According to DFT (r2SCAN), Y$_2$Zn$_{17}$ (R$\bar{3}$m) has a ΔE$_f$ of -0.29 eV atom⁻¹. When it is measured, the formation enthalpy is -533 kJ/mol (298 K, Zn vapour pressure).
According to DFT (r2SCAN), TiVGaC (P6$_3$mc) has a ΔE$_f$ of -0.72 eV atom⁻¹.
At the DFT (r2SCAN) level, SrCa$_2$Si$_6$ (C2/m) shows a ΔE$_f$ of -0.41 eV atom⁻¹.
According to DFT (r2SCAN), TiTe (Pnma) has a ΔE$_f$ of -0.78 eV atom⁻¹.